First-principles data

tetragonal OsGaAl (P4/nmm, #129) by r2SCAN+rVV10 → V/N 13.8 Å³/atom
Sc2Te3 (Fddd) by r2SCAN+rVV10 → V/N 29.7 Å³/atom [observed: volume 29.41 Å³/atom (298 K, diffraction)]